Task: estimate the HSE06+D3 result for C$_{13}$H$_{10}$N$_{4}$Te$_{5}$ (space group #5) (-0.75% equibiaxial strain in (010)).
Answer: theoretical smallest valence-to-conduction band gap at the same k-point 2.068 eV

Task: estimate the DFT-HSE06 result for Cs6BiSbTe6 (space group R3m).
Answer: strong-absorption onset (α = 10 μm⁻¹) 2.630 eV, optical reflectivity at a wavelength of 589 nm 19.45 %, index of refraction n for 589 nm light 2.578, imaginary part of the refractive index at 589 nm 0.018, index of refraction n for 193 nm light 1.674 and imaginary part of the refractive index at 193 nm 1.747

Task: estimate the MS1 result for Ni7Ge (space group Pmm2).
Answer: total magnetic moment per atom 0.52 μ_B/atom

Task: estimate the PET-OMat-S+D3(BJ) (machine-learned potential) result for SnTiBr6 (space group C2/m).
Answer: Hill shear modulus 9.86 GPa, E$_{VRH}$ 25.09 GPa and Poisson's ratio (Hill) 0.272

Q: What does DFT-PBEsol give for Au2SiTe3 (space group Cm)?
A: The average nearest-neighbor distance at the 4-coordinate Au site is 2.691 Å.

Q: What does MS2 give for Nb1 Ta1 (space group #65)?
A: The formation energy per atom is 0.00 eV atom⁻¹.

Task: estimate the DD-RSH-CAM result for BaMn2O8 (space group P-3m1).
Answer: theoretical smallest valence-to-conduction band gap at the same k-point 4.908 eV

Task: estimate the rVV10 result for VNi7 (space group P-6m2) (on the lattice of HfNi7) (remark: doubtful).
Answer: spin polarization near E$_{F}$ -9.16 %

Q: What does DFT-PBEsol give for O4 Si1 Sn1 (space group #91)?
A: The average electron effective mass is 0.55 m_0.

Task: estimate the SCAN result for SrSnHf2O6 (space group R3).
Answer: atomic volume 15.5 Å^3/atom

Task: estimate the r²SCAN+rVV10 result for Cu3 Ni2 Pd2 (space group #160).
Answer: DOS within ~0.2 eV of E$_{F}$ 0.727 states/eV per atom, spin polarization near E$_{F}$ -49.27 % and maximum local spin moment 0.928 μ_B

Q: What does PET-OMAD-S (machine-learned potential) give for lanthanum stannate (space group #227) (-2% [001] uniaxial strain)?
A: The atomic volume is 14.0 Å^3/atom.

Task: estimate the SCAN result for Al4 As4 Ga1 P1 (space group #44) (remark: doubtful: it includes the strain energy of another functional's geometry).
Answer: formation energy per atom -0.58 eV atom⁻¹

Task: estimate the DFT-PBEsol result for Ag4 Bi3 Cd4 Sb1 (space group #107).
Answer: DOS within ~0.4 eV of E$_{F}$ 0.337 states/eV per atom, Hill shear modulus 9.38 GPa, E$_{VRH}$ 26.85 GPa, stiffness matrix element C11 69.80 GPa, stiffness matrix element C12 56.17 GPa and stiffness matrix element C13 61.03 GPa

Q: What does DFT-PBEsol give for Au4 Nb1 Zn3 (space group #123)?
A: The DOS within ~0.2 eV of E$_{F}$ is 0.393 states/eV per atom, the Hill shear modulus is 43.05 GPa, the E$_{VRH}$ is 118.3 GPa, the stiffness matrix element C11 is 187.5 GPa, the stiffness matrix element C12 is 139.9 GPa and the stiffness matrix element C13 is 143.2 GPa.

Task: estimate the vdW-DF-C09 result for Sc5RhNi4 (space group P4/mmm).
Answer: theoretical energy gap 0.00 eV

Q: What does DFT-HSE06 give for Pd1 Ru1 Sb1 (space group #216)?
A: The DOS within ~0.2 eV of E$_{F}$ is 0.418 states/eV per atom, the average band velocity magnitude at E$_{F}$ is 7.157 10⁵ m/s, the Hill shear modulus is 57.91 GPa, the E$_{VRH}$ is 155.9 GPa, the stiffness matrix element C11 is 246.9 GPa and the stiffness matrix element C12 is 129.9 GPa.

Task: estimate the r²SCAN-L result for Co4 Cu1 Ti1 (space group #216) (remark: doubtful).
Answer: theoretical energy gap 0.00 eV

Task: estimate the DFT-PBEsol result for Ba1 Pb2 Rb2 Te4 (space group #12) (keeping the Cs$_{2}$BaPb$_{2}$Te$_{4}$ lattice).
Answer: mean nearest-neighbour distance 3.212 Å and average nearest-neighbor distance at the 14-coordinate Rb site 4.216 Å

Task: estimate the HSE06+BSE result for Ga2 Hf1 Mg1 O6 (space group #146) (-1.5% [0001] uniaxial strain).
Answer: RI at 589 nm (incl. excitons) 2.062

Q: What does DFT-HSE06 give for Ca1 Cu2 O3 (space group #59) (uniaxial ε_[100] = +3%, ε$_{⊥}$ = 0)?
A: The DOS within ~0.4 eV of E$_{F}$ is 0.208 states/eV per atom, the strain-induced change in total energy is 7.174 meV atom⁻¹ and the uniaxial tensile stress (negative in compression) is 5.918 GPa.

Q: What does DFT-PBEsol give for Ag2 Cr1 Pd9 (space group #123) (AFM, alternating (100) planes) (remark: doubtful)?
A: The total magnetic moment per atom is 0.00 μ_B/atom.

Task: estimate the DFT-r2SCAN result for Cd5Mg2Te7 (space group R3m) (-0.8% uniaxial strain along [0001]).
Answer: directionally averaged hole effective mass (harmonic mean) 0.295 m_0, strain-induced change in total energy 0.393 meV atom⁻¹ and uniaxial tensile stress (negative in compression) -0.398 GPa

Q: What does rev-vdW-DF2 give for Mo2 Se4 Ta1 Te2 (space group #156)?
A: The atomic volume is 23.0 Å^3/atom.

Experimentally, F2 H1 Na1 (R-3m) has a formation enthalpy of -920.5 kJ/mol (298.15 K, evaluated thermochemical table).
Task: estimate the r²SCAN+rVV10 result for F2 H1 Na1 (space group #166).
Answer: formation energy per atom -2.43 eV atom⁻¹

Q: What does PBEsol+D3(BJ) give for Cd1 Mg1 S2 (space group #115) (keeping the MgCdSe$_{2}$ lattice)?
A: The stiffness matrix element C33 is 48.08 GPa, the stiffness matrix element C44 is 26.53 GPa, the Poisson's ratio (Hill) is 0.249, the polycrystalline longitudinal sound velocity is 4.368 km s⁻¹, the shear sound speed (polycrystalline) is 2.526 km s⁻¹ and the Debye temperature from elastic wave velocities is 278.5 K.

Q: What does HSEsol give for B1 Si1 Ti3 (space group #63) (at a pressure of 2 GPa)?
A: The atomic volume is 13.6 Å^3/atom.

Experiment gives TaTe2 (C2/m) a volume of 26.32 Å³/atom (diffraction).
Q: What does r²SCAN+D3(BJ)-ATM give for tantalum ditelluride (space group #42)?
A: The atomic volume is 27.9 Å^3/atom.

In the lab, MgCr2O4 (Fd-3m) shows a band gap of 3.1 eV (nanostructure).
Q: What does DFT-r2SCAN give for spinel magnesium chromite (remark: not the ground state)?
A: The theoretical energy gap is 2.14 eV.

Q: What does DFT-r2SCAN give for In2 Pd1 Rh1 (space group #123) (ordered, space group P4/mmm, 33% unlike pairs) (remark: doubtful)?
A: The DOS within ~0.4 eV of E$_{F}$ is 0.421 states/eV per atom and the configurational energy (Fm-3m ordering taken as zero) is -21.55 meV atom⁻¹.

Q: What does r²SCAN+SOC give for W2Co3PtNi2 (space group Pmm2) (+1.5% uniaxial strain along [001])?
A: The DOS within ~0.2 eV of E$_{F}$ is 0.737 states/eV per atom.

Q: What does TASK give for C$_{11}$H$_{6}$ClO$_{3}$P (space group #2) (at a pressure of 4.5 GPa)?
A: The theoretical smallest valence-to-conduction band gap at the same k-point is 2.740 eV.